[DFT (r2SCAN)] manganese rhodium boride Mn2Rh2B (space group #123): average volume per atom = 13 Å3/atom
[hybrid DFT (HSE06)] Cd2SeS2I2 (space group #38): average volume per atom = 37 Å3/atom
[DFT (r2SCAN)] copper mercury tin telluride Cu2HgSnTe4 (space group #121): average volume per atom = 30 Å3/atom
[r2SCAN+rVV10] calcium hafnium oxide Ca2HfO4 (space group #14): average volume per atom = 14 Å3/atom
[hybrid DFT (HSE06)] monoclinic Sm2O3: average volume per atom = 15 Å3/atom; vs measured: volume 14.97 Å³/atom (diffraction)
[DFT (r2SCAN)] cesium copper selenide CsCuSe3 (space group #2): average volume per atom = 30 Å3/atom
[r2SCANh] beryllium aluminum sulfide BeAl2S4 (space group #62): average volume per atom = 17 Å3/atom
[DFT (r2SCAN)] Sr-Co-Ir compound SrCoIr (space group #74), spin-paired calculation: average volume per atom = 18 Å3/atom
[DFT-PBE] LiPrOSe (space group #129): average volume per atom = 19 Å3/atom
[DFT (r2SCAN)] CrRuOs (space group Ama2): average volume per atom = 13 Å3/atom
[DFT-PBE] MgRh4SbAs2 (space group #123): average volume per atom = 18 Å3/atom
[DFT (r2SCAN)] Hf-Ir compound HfIr (space group #63): average volume per atom = 18 Å3/atom